First-principles data

[hybrid DFT (HSE06)] orthorhombic dilithium cuprate (Li2CuO2) (space group Immm): theoretical minimum direct energy gap = 3.96 eV, crystal density = 3.74 g/cm3 [lab value: density 3.68 g/cm³ (single crystal, X-ray diffraction)]
[r2SCAN+rVV10] high-pressure uranyl oxide: total magnetic moment per atom = 0.00 μB per atom
[DD-RSH-CAM] tetragonal chlorine(I) oxide (Cl2O) (space group I41/amd): theoretical excess of the smallest direct bandgap over the fundamental bandgap at the DD-RSH-CAM level = 0.10 eV
[the learned potential PET-OMATPES, at its own relaxed structure and not DFT's] ThVF6 (space group Fm-3m): MLIP-relaxed volume = 19.82 A^3/atom, MLIP formation energy (MLIP-relaxed structures) = -3.829 eV atom⁻¹, MLIP energy above competing phases (MLIP-relaxed structures) = 90 meV atom⁻¹
[HSEsol] rhombohedral LaLuN2 (space group R-3m): V/N = 15.5 A^3/atom
[DFT (r2SCAN)] monoclinic I4TlY (space group P21/c): V/N = 44.3 A^3/atom
[r2SCAN+rVV10] rhombohedral Ba3Ir2O9 (space group R-3m): crystal density = 8.11 g/cm3, cohesive energy Ec = 5.36 eV atom⁻¹
[DD-r2SCANH with spin-orbit coupling] antifluorite dilithium polonide: excess of the smallest direct bandgap over the fundamental bandgap at the DD-r2SCANH level = 0.03 eV
[DFT (r2SCAN)] cubic EuN2Nb (space group Fd-3m): formation enthalpy = -1.32 eV atom⁻¹
[DFT (r2SCAN)] hexagonal As4K6Ru (space group P63mc): crystal density = 2.87 g/cm3, cohesive energy Ec = 2.55 eV atom⁻¹
[an independent-particle absorption spectrum (r2SCAN, shifted to HSE06's gap)] EuB2O3F2 (space group P31m), gap: HSE06, wavelength: 589, thickness: 500: Abbe value = 61.2
[an independent-particle absorption spectrum (r2SCAN+D4, shifted to HSE06's gap)] LiLaP2Se6 (space group R3), gap: HSE06, wavelength: 589, thickness: 500: theoretical absorption onset offset E_onset − Eg = 0.09 eV, polarization-dependent absorption edge shift = 0.00 eV, absorption coefficient at 589 nm = 0.00 per μm, theoretical maximum solar cell efficiency for a film 500 nm thick = 5.8 %, Abbe value = 8.7
[r2SCAN+rVV10] orthorhombic O6Se2Tc (space group Imm2): crystal density = 4.95 g/cm3, energy above the lowest-energy combination of other phases = 65 meV atom⁻¹, cohesive energy Ec = 4.27 eV atom⁻¹
[DFT-PBE] cubic Co3Sb4U3 (space group I-43d): V/N = 20.1 A^3/atom
[DFT (r2SCAN)] NaCdSbS4 (space group I-4): theoretical minimum direct energy gap = 2.49 eV
[r2SCAN+D4] tetragonal Cl2TeZn2 (space group I-4m2): crystal density = 4.25 g/cm3, energy above the lowest-energy combination of other phases = 84 meV atom⁻¹
[DFT (r2SCAN)] monoclinic Cr5RbSe6Te2 (space group C2/m): total magnetic moment per atom = 1.07 μB per atom
[r2SCAN+U] K2MgMnF6 (space group P4/mmm): V/N = 13.7 A^3/atom
[hybrid DFT (HSE06)] tetragonal AlNaS6Sn2 (space group I-42d): theoretical electronic band gap = 3.41 eV
[r2SCAN+U] orthorhombic BaNiO2 (space group Ima2): V/N = 16.7 A^3/atom [lab value: BaNiO2 (Cmcm): volume 15.58 Å³/atom (diffraction)]
[DFT (r2SCAN)] trigonal AgAsSc2Te2 (space group P-3m1): total magnetic moment per atom = 0.00 μB per atom
[hybrid DFT (HSE06)] trigonal GaHfSe3 (space group P3m1): theoretical minimum direct energy gap = 2.01 eV
[HSEsol] rhombohedral RbS5ScZn3 (space group R3m): V/N = 21.1 A^3/atom
[r2SCAN+rVV10] monoclinic C2F6Na2O4Sb2 (space group C2/c): V/N = 13.4 A^3/atom [lab value: volume 13.81 Å³/atom (diffraction)]
[DFT (r2SCAN)] orthorhombic AsCuLiO4 (space group Imma): V/N = 9.9 A^3/atom
[r2SCAN+rVV10] Ba3Tb8C4Cl14 (space group P-3): formation enthalpy = -2.15 eV atom⁻¹
[DFT (r2SCAN)] monoclinic AlLa2MoO6 (space group P21/c): theoretical electronic band gap = 1.52 eV
[r2SCAN+rVV10] CaVF7 (space group Imma): formation enthalpy = -3.34 eV atom⁻¹
[hybrid DFT (HSE06)] tetragonal CdNaO (space group P4/nmm): V/N = 22.2 A^3/atom
[DFT (r2SCAN)] orthorhombic MnPt2Si3Ti3 (space group Amm2): total magnetic moment per atom = 0.17 μB per atom
[r2SCAN+U+rVV10] monoclinic Fe3O8Sr3 (space group C2/m): largest site-resolved magnetic moment = 3.83 μ_B, magnetisation μ0M = 0.27 T, spin polarization ratio at the Fermi energy (absolute value) = 100 %, magnetic energy difference ΔE = E_other − EFM (lowest-energy other order) = -138 meV per magnetic atom
[r2SCAN+U] tetragonal FMg2O4P (space group I41/amd): formation enthalpy = -3.12 eV atom⁻¹